Calculated properties

Formula & Space group & System & Method & Remark & Electron effective mass [electron masses] & expt. \\
\hline
ZrO2 & P42/nmc & - & mBJ & - & 0.99 & - \\
wurtzite AlN & P63mc & - & AM05 & - & 0.30 & - \\
vacancy-ordered double perovskite cesium hexachlorostannate & - & +1% equibiaxial strain in (001) & AM05 & - & 0.68 & - \\
B4PN3 & P-43m & - & DFT (PBE) & - & 0.36 & - \\
zinc-blende aluminum arsenide & F-43m & under biaxial strain of +1.6% in the (111) plane, other dimensions fixed & DFT (r2SCAN) & - & 0.32 & unstrained AlAs (zincblende, F-43m): electron mass = 0.35 m_e (300 K) \\
wurtzite zinc sulfide & P6_3mc & +2% equibiaxial strain in (0001) & DFT (PBEsol) & - & 0.17 & unstrained ZnS (P63mc): electron mass = 0.28 m_e (experimental value quoted from Madelung's 1992 compilation) \\
rock-salt AgCl & Fm-3m & at 4 GPa & DFT (r2SCAN) & - & 0.28 & AgCl (Fm-3m) at ambient pressure: electron mass = 0.431 m_e (polaron mass, cyclotron resonance) \\
Zn2STe & P3m1 & at 2 GPa & DFT (r2SCAN) & - & 0.19 & - \\
sphalerite zinc selenide & - & +1.5% equibiaxial strain in (001) & PW91 & - & 0.09 & unstrained ZnSe (cubic, F-43m): electron mass = 0.16 m_e \\
GeSiC2 & P-4m2 & uniaxially strained by +1% along [001], zero transverse strain & DFT (PBEsol) & - & 0.30 & - \\
MgSiS3 & R-3 & - & mBJ & - & 0.60 & - \\
CaCd2P2 & P-3m1 & - & r2SCAN+D3(BJ) & - & 0.15 & - \\
Na3As-type lithium phosphide & - & - & TASK & - & 0.32 & - \\
rutile germanium dioxide & - & - & DFT (PBEsol) & - & 0.23 & - \\
3C-silicon carbide & F-43m & uniaxial strain ε = -2% along [110] & DFT (LDA) & - & 0.28 & unstrained SiC (zincblende, F-43m): electron mass = 0.31 m_e \\
zinc-blende cadmium selenide & F-43m & uniaxial strain ε = -1.6% along [001] & rSCAN & - & 0.09 & CdSe (F-43m): electron mass = 0.119 m_e (film, doped, 10.5 nm, 4.2 K, cyclotron resonance) \\
LiScS2 & R-3m & - & optB88-vdW & - & 0.58 & - \\
zinc-blende InP & F-43m & - & DFT (PBE) & - & 0.04 & electron mass = 0.0795 m_e \\
rock-salt lead selenide & Fm-3m & +1.5% equibiaxial strain in (001) & DFT (r2SCAN) & - & 0.15 & unstrained PbSe (Fm-3m): electron mass = 0.07 m_e (300 K) \\
IrF3 (iridium trifluoride) & R-3c & - & DFT (PBEsol) & doubtful & 9.19 & - \\
CaCN2 (calcium cyanamide) & R-3m & at 4 GPa & DFT (PBEsol) & doubtful & 0.60 & - \\
Rb4I3Br & Pm-3m & - & optB88-vdW & - & 0.34 & - \\
NaCl-type calcium sulfide & - & - & PBE+D3(BJ) & - & 0.41 & - \\
half-Heusler TiNiSi & - & uniaxial strain ε = +2.4% along [001] & TASK & doubtful & 0.97 & - \\
marcasite iron disulfide & - & - & DFT (PBEsol) & - & 1.44 & - \\
c-boron nitride & - & uniaxial strain ε = +2.4% along [110] & non-SCC DFTB (tight binding) & - & 0.52 & - \\
ScAlN2 & P3m1 & under biaxial strain of -4.5% in the (0001) plane, other dimensions fixed & LAK & - & 0.82 & - \\
Nowotny–Juza LiMgAs & - & - & r2SCAN+rVV10 & - & 0.30 & - \\
antifluorite rubidium selenide & Fm-3m & - & r2SCAN+D4 & - & 0.33 & - \\
cubic cadmium telluride & - & -2.4% equibiaxial strain in (001) & DFT (r2SCAN) & - & 0.09 & unstrained CdTe (F-43m): electron mass = 0.096 m_e \\
Sr3CaZn2N4 & Amm2 & - & optB88-vdW & - & 0.36 & - \\
hafnon (hafnium silicate) & - & at 3 GPa & DFT (PBEsol) & doubtful & 3.06 & - \\